Simulation summary

AuCu9Ga2 in No. 156, biaxial ε∥ = +0.8%, (0001) plane by AM05 (remark: doubtful) -> density of states N(E) averaged over approximately EF ± 0.4 eV 0.318 states/eV per atom
VSe in No. 186 by PW91 -> density of states N(E) averaged over approximately EF ± 0.2 eV 0.755 states/eV per atom, average Fermi velocity 2.570 10⁵ m/s, spin polarization near the Fermi level 66.83 %, largest on-site spin moment 2.543 μ_B
Rb2AgTiF6 in No. 225 by DFT-PBEsol -> net magnetic moment μ 0.10 μB/atom
Zr3Ge3N8 in No. 146 by PET-OMat-S (machine-learned potential) -> G_VRH 52.96 GPa, aggregate Young's modulus Y (VRH) 138.1 GPa, c11 158.2 GPa, c12 71.35 GPa, c13 87.05 GPa, c33 301.5 GPa
α-HFeO2 by PBEsol+U -> net magnetic moment μ 0.00 μB/atom
MgZn2O3 in No. 164, biaxial ε∥ = +1.5%, (0001) plane by HSE06@PBE -> calculated E_gap 3.65 eV [experimental value: MgZn2O3 (alloy, P63mc): band gap 3.99 eV (film, optical transmission)]
Ag2CuAl2 in No. 71, +1% (001) biaxial strain, out-of-plane dimension fixed by EAM (force field) (remark: doubtful: it relaxed to a cell whose proportions differ from the given one's by over 8%) -> strain-induced change in total energy 2.597 meV per atom, direction-averaged in-plane stress σip (positive for tension) 2.557 GPa
hexagonal BN, at 3 GPa by r2SCAN+rVV10 -> volume 8.3 A^3/atom [experimental value: BN (P63/mmc) at ambient pressure: volume 9.04 Å³/atom (diffraction)]
YPd3Ge in No. 99 by DFT-PBE -> c33 159.9 GPa, c44 31.27 GPa
HfMoNbN3 in Imm2, at 16 GPa by DFT-PBE -> density of states N(E) averaged over approximately EF ± 0.2 eV 0.379 states/eV per atom
Ge8Si7C in No. 8, at 6 GPa by GFN1-xTB (tight binding) -> volume 20.1 A^3/atom
TaMoSe3Te, two-dimensional (2D) nanosheet, biaxial in-plane strain ε = -2% by DFT-PBEsol -> density of states N(E) averaged over approximately EF ± 0.2 eV 0.658 states/eV per atom, strain-induced change in total energy 7.105 meV per atom, mean normal membrane stress (tension positive) -1.744 N/m
In2Mn2N3Cl3 in No. 187 by DFT-PBEsol -> density of states N(E) averaged over approximately EF ± 0.2 eV 0.178 states/eV per atom, spin polarization near the Fermi level 67.57 %, largest on-site spin moment 3.846 μ_B
R-Nb2O5 in No. 12 by PET-OMAD-S (machine-learned potential) -> volume 13.9 A^3/atom [experimental value: volume 14.64 Å³/atom (diffraction)]
ordered MoS0.5SeTe0.5 in No. 156, applied [11-20]–[0001] shear of +6.75% by DFT (LDA) -> lowest optical phonon frequency at Γ (imaginary shown as negative) 18.34 cm⁻¹
Zn3Al2S6 in R3 by DFT-PBEsol -> volume 20.2 A^3/atom
Bi2O2Se in No. 139 by DFT-PBE (remark: without LO-TO splitting) -> highest optical phonon frequency at Γ 417 cm⁻¹
ordered W0.5Mo0.5S2 in No. 187, biaxial ε∥ = +2%, (0001) plane by PBE+D3(BJ) -> strain-induced change in total energy 11.65 meV per atom, direction-averaged in-plane stress σip (positive for tension) 5.441 GPa
CoPt3Ni4Si8 in Cm by SevenNet-0 (machine-learned potential) -> formation energy from the elements -0.59 eV/atom
WO3 in Pm-3m, +1.5% biaxial strain in the (110) plane by DFT (r2SCAN) (remark: doubtful) -> me* 0.26 m₀ [experimental value: unstrained WO3 (P21/c): electron mass 0.9 m_e (298 K, approximate value)]
SiO2 in Cmce by PBE+D3(BJ) -> calculated minimum vertical band gap 6.254 eV [experimental value: SiO2 (P42/mnm): optical gap 8.75 eV (single crystal, 290 K, optical absorption threshold)]
B3 BeSe, -2% [110] uniaxial strain by GW (G₀W₀@PBEsol) -> calculated minimum vertical band gap 5.630 eV [experimental value: unstrained BeSe (zincblende, F-43m): smallest direct gap 5.5 eV (direct gap at zone centre)]
TiIr3O8 in No. 12, at 2.5 GPa by PET-OMAD-S (machine-learned potential) -> volume 10.4 A^3/atom
AlAs in No. 216, fixed AlP cell by PBE+D3 -> mean high-frequency relative permittivity 8.969, n_avg (long-wavelength limit, mean over directions) 2.995, refractive index difference ne − no 0.000 [experimental value: unstrained AlAs (F-43m): electronic permittivity 8.5; unstrained AlAs (zincblende, F-43m): refractive index 3.3 (wavelength between 540 and 590 nm)]
BaTiO3 in No. 38, biaxial ε∥ = -1%, (001) plane by rigid-ion Morse (force field) (remark: doubtful) -> strain-induced change in total energy 2.846 meV per atom, direction-averaged in-plane stress σip (positive for tension) -3.624 GPa
TiPt2Se6 in No. 164, biaxial ε∥ = +2.4%, (0001) plane by PBE+D3(BJ) (remark: doubtful: the average over energy may be far from the value at the Fermi level itself, and can even change the other way) -> density of states N(E) averaged over approximately EF ± 0.2 eV 0.307 states/eV per atom
BaSrCoNiO5 in No. 47 by DFT-PBE -> maximum first-shell bond length around barium 2.795 Å
KBi5V4O18 in No. 8 by PBE+U -> largest on-site spin moment 0.000 μ_B
MnFeCo2 in No. 10, +2.4% (010) biaxial strain, out-of-plane dimension fixed by MEAM (force field) -> strain-induced change in total energy 16.57 meV per atom, direction-averaged in-plane stress σip (positive for tension) 9.128 GPa
CrTiHfN3 in I4mm, +6.75% shear strain between [110] and [001] by DFT-PBE -> net magnetic moment μ 0.33 μB/atom
VPtSSe3 in No. 156 by PBEsol+D3(BJ)-ATM -> formation energy from the elements -0.55 eV/atom
HfZr4C2N3 in No. 166, +3.6% [0001] uniaxial strain by DFT-PBE -> strain averaged over the two transverse directions -0.775 %